DFT results

DFT (PBE) run on WNi2 (I4/mmm, no. 139) finished: atomic volume = 12.5 Å³/atom
SevenNet-0 (machine-learned potential) run on double perovskite Ba2CoMoO6 (remark: not the ground state) finished: atomic volume = 13.8 Å³/atom [experiment: volume 13.22 Å³/atom (diffraction)]
rSCAN run on GaAlPAs (Pmm2) finished: atomic volume = 21.7 Å³/atom
EAM (force field) run on CoPd (R-3m, no. 166) finished: atomic volume = 13.2 Å³/atom
DFT (PBEsol) run on Ge2Sb2S5 (Cm, no. 8) finished: atomic volume = 22.6 Å³/atom
DFT (PBEsol) run on Mg6S5Se (P3m1, no. 156), (10-10)-plane biaxial strain: -2% finished: atomic volume = 22.7 Å³/atom
PET-OMat-S (machine-learned potential) run on SnGeN2 (R-3m, no. 166) finished: atomic volume = 12.6 Å³/atom
DFT (r2SCAN) run on NbTi2W3N6 (P3m1), at 5 GPa finished: atomic volume = 9.9 Å³/atom